When tetragonal Bi2O2Se (I4/mmm, no. 139) (+0.5% [001] uniaxial strain) is calculated with PBEsol, the lowest q = 0 optical phonon frequency ν_opt (minus sign if imaginary) is 53.91 1/cm, the directionally averaged lattice thermal conductivity κL at room temperature is 2.696 W m-1 K-1, the c-axis lattice thermal conductivity at room temperature is 1.422 W m-1 K-1 and the κl,avg (300 K, no isotope scattering) is 2.714 W m-1 K-1. As measured, unstrained Bi2O2Se (I4/mmm) has a thermal conductivity of 1 W/(m K) (polycrystal, 295 K, measured total). As measured, unstrained Bi2O2Se (I4/mmm) has a thermal conductivity of 0.92 W/(m K) (single crystal, along c, 300 K, frequency-domain thermoreflectance).
When cristobalite-type PNO (I212121, no. 24) is calculated with r2SCAN, the lowest q = 0 optical phonon frequency ν_opt (minus sign if imaginary) is 229.1 1/cm, the relative permittivity εr (electronic contribution, averaged over directions) is 3.042 and the directionally averaged long-wavelength refractive index is 1.744.
We ran HSE12s on SrGeNb2O8 (C2/m) and found that its lowest q = 0 optical phonon frequency ν_opt (minus sign if imaginary) is 72.72 1/cm.
When trigonal TiSnTaSe6 (P3m1, no. 156) is calculated with HSE06+D3(BJ), the lowest q = 0 optical phonon frequency ν_opt (minus sign if imaginary) is 25.85 1/cm.
We ran SevenNet-l3i5 (machine-learned potential) on rhombohedral Hf2TaV3N6 (R32, no. 155) and found that its lowest q = 0 optical phonon frequency ν_opt (minus sign if imaginary) is 93.42 1/cm.
We ran rVV10 on monoclinic Ti2HgCl4 (C2/m, no. 12) (P = 1 GPa) and found that its lowest q = 0 optical phonon frequency ν_opt (minus sign if imaginary) is 13.89 1/cm.
When Heusler TiFe2Sn (Fm-3m, no. 225) is calculated with LDA, the lowest q = 0 optical phonon frequency ν_opt (minus sign if imaginary) is 238.1 1/cm.
We ran r2SCAN on tetragonal AgCuIn2Te4 (I-4, no. 82) and found that its lowest q = 0 optical phonon frequency ν_opt (minus sign if imaginary) is 39.80 1/cm.
We ran PBEsol on tetragonal B3N2P (I-4m2, no. 119) (under biaxial strain of +1.5% in the (110) plane) and found that its lowest q = 0 optical phonon frequency ν_opt (minus sign if imaginary) is 346.8 1/cm.
We ran r2SCAN on tetragonal MgAg2Cu (I4/mmm, no. 139) and found that its lowest q = 0 optical phonon frequency ν_opt (minus sign if imaginary) is 89.53 1/cm.
We ran PBEsol on cubic ZnRh2Ga (Fm-3m, no. 225) and found that its lowest q = 0 optical phonon frequency ν_opt (minus sign if imaginary) is 188.0 1/cm.
We ran PET-MAD-S 1.6 (machine-learned potential) on monoclinic Sn2Se5 (C2/m, no. 12) and found that its lowest q = 0 optical phonon frequency ν_opt (minus sign if imaginary) is -117.3 1/cm.
When cubic YGaF6 (Fm-3m, no. 225) (+2% biaxial (001) strain at constant perpendicular cell length) is calculated with PBEsol, the lowest q = 0 optical phonon frequency ν_opt (minus sign if imaginary) is 58.37 1/cm, the relative permittivity εr (electronic contribution, averaged over directions) is 2.067, the directionally averaged long-wavelength refractive index is 1.438 and the Δn (ne − no) is -0.004.
We ran PBEsol on CsKH2Cl4 (I422) and found that its lowest q = 0 optical phonon frequency ν_opt (minus sign if imaginary) is 33.41 1/cm, its relative permittivity εr (electronic contribution, averaged over directions) is 2.561, its directionally averaged long-wavelength refractive index is 1.600 and its Δn (ne − no) is -0.115.
We ran PBEsol on triclinic LiAgIn2Se3Te (P1, no. 1) and found that its lowest q = 0 optical phonon frequency ν_opt (minus sign if imaginary) is 36.28 1/cm.
When tetragonal K2CaCdSb2 (P-4m2, no. 115) (+2.4% [100] uniaxial strain) is calculated with PBEsol, the lowest q = 0 optical phonon frequency ν_opt (minus sign if imaginary) is 69.73 1/cm.
We ran HSE06 on tetragonal Na2HgSiS4 (I-42m, no. 121) (-4.5% axial strain along [110] at fixed cross-section) and found that its lowest q = 0 optical phonon frequency ν_opt (minus sign if imaginary) is 39.33 1/cm.
When tetragonal Mo3Cu2Al (P4/mmm, no. 123) is calculated with PET-OMat-S (machine-learned potential), the lowest q = 0 optical phonon frequency ν_opt (minus sign if imaginary) is 82.57 1/cm.
We ran PBEsol on orthorhombic BaO3 (Aea2, no. 41) (P = 7.5 GPa) and found that its lowest q = 0 optical phonon frequency ν_opt (minus sign if imaginary) is -43.86 1/cm, its relative permittivity εr (electronic contribution, averaged over directions) is 3.470 and its directionally averaged long-wavelength refractive index is 1.863.
When rhombohedral TiF (R-3m, no. 166) is calculated with HSE06+D3(BJ), the lowest q = 0 optical phonon frequency ν_opt (minus sign if imaginary) is 172.8 1/cm.
We ran r2SCAN on cubic K2GeH6 (Fm-3m, no. 225) (at the lattice parameters of K2SiH6) and found that its lowest q = 0 optical phonon frequency ν_opt (minus sign if imaginary) is 134.8 1/cm.
We ran r2SCAN on monoclinic ordered Mg0.25Zn0.5Cd0.25Te (Pm, no. 6) and found that its lowest q = 0 optical phonon frequency ν_opt (minus sign if imaginary) is 38.42 1/cm.
When orthorhombic Sn2CN4 (Aea2, no. 41) (-1.2% [001] uniaxial strain) is calculated with r2SCAN, the lowest q = 0 optical phonon frequency ν_opt (minus sign if imaginary) is 40.46 1/cm, the relative permittivity εr (electronic contribution, averaged over directions) is 4.062 and the directionally averaged long-wavelength refractive index is 2.015.
When rhombohedral Ca2Pd3As (R-3m, no. 166) is calculated with HSE06, the lowest q = 0 optical phonon frequency ν_opt (minus sign if imaginary) is 69.90 1/cm.